First-principles data

Within LDA, a sheet of rhombohedral Sb2Se3 (R-3m) (2 layers) is found to have a theoretical minimum direct band gap of 0.306 eV. In experiments on bulk Sb2Se3 (orthorhombic, Pnma), the smallest direct gap is 1.17 eV (298 K).

Al substituting for Si (site 4 of 13) in Ge3Si13 (P1) (1 in 26) was studied in r2SCAN, where its lattice constant a equals 3.874 Å, its unit-cell parameter b equals 6.729 Å, its unit cell dimension c equals 12.90 Å, its ⟨d_NN⟩ (dopant site, 4-fold coordination) equals 2.433 Å and its relative change in volume per atom equals 0.776 %.

Within PET-OMat-S (machine-learned potential), intermetallic Fe2CoNi (I-4m2, tetragonal) is found to have a bulk modulus K of 163 GPa.

Within PBEsol, ZrSiSe (P4/nmm) is found to have a lattice constant a of 3.579 Å, a unit cell dimension c of 8.459 Å, a volumetric mass density of 6.077 g/cc, a mean NN distance of 2.668 Å and an average distance from Zr to its 9 nearest neighbors of 2.806 Å. Measurements on ZrSiSe (P4/nmm) find a = 3.624, c = 8.36 Å (diffraction) and a density of 5.98 g/cm³ (tetragonal, X-ray density).

RuNiGeSi (P21, monoclinic) was studied in PBE, where its bulk modulus K equals 177 GPa.

The (0 1 0) facet of PtNiGe2 (platinum nickel germanide) (Pmc21, orthorhombic) (17.9 Å film) was studied in PW91 (remark: doubtful: it includes the strain energy of another functional's geometry), where its surface energy equals 1.7 J/m².

H_i^0 in In5GaN6 (indium gallium nitride) (P3m1, trigonal) (36-atom cell) was studied in PBE, where its theoretical occupied-unoccupied gap equals 0.000 eV.

Within PBEsol, intermetallic RuAl2 (I4/mmm, tetragonal) (remark: doubtful: it includes the strain energy of another functional's geometry) is found to have an E_form of -0.7 eV/atom.

Within PET-MAD-S 1.6 (machine-learned potential), ZrTiSi2 (Pmn21) is found to have a lowest ω_opt(Γ) (< 0 if imaginary) of 153.4 cm^-1.

The (0 0 1) facet of GeSiO4 (P2/c, monoclinic) (9.3 Å film) was studied in HSE03, where its theoretical minimum direct band gap equals 4.724 eV.

Within PBEsol+D3(BJ), Rb6PAs (P-6m2, hexagonal) is found to have a density of states within about 0.4 eV of the Fermi energy of 0.149 states/eV per atom.

W2MoS6 (tungsten molybdenum sulfide) (Cm, monoclinic) was studied in MACE-MPA-0+D3(BJ) (machine-learned potential), where its volume equals 18 A^3/atom.

V_Ge^0 in pyrite-type germanium(IV) oxide (24-atom cell) was studied in PBE, where its mean radial shift ⟨Δr⟩ of the defect's first neighbours (negative if inward) equals 0.158 Å and its largest displacement magnitude among host-lattice atoms equals 0.170 Å.

The (0001) facet of intermetallic Li3Ga2 (R-3m, rhombohedral) (9.2 Å film) was studied in LDA, where its WF equals 4.2 eV.

Within PBEsol, Ta_Hf (4-fold site) in Hf3TiO8 (hafnium titanium oxide) (Fmm2, orthorhombic) (1 in 6) is found to have a total spin moment m_s of the cell of 0.999 μ_B and a largest local spin magnetic moment μ_spin of 0.388 μ_B.

Within PBE, Pb_Sn in SnP (tin monophosphide) (P-3m1, trigonal) (1 in 18) is found to have a density of states within about 0.4 eV of the Fermi energy of 0.211 states/eV per atom.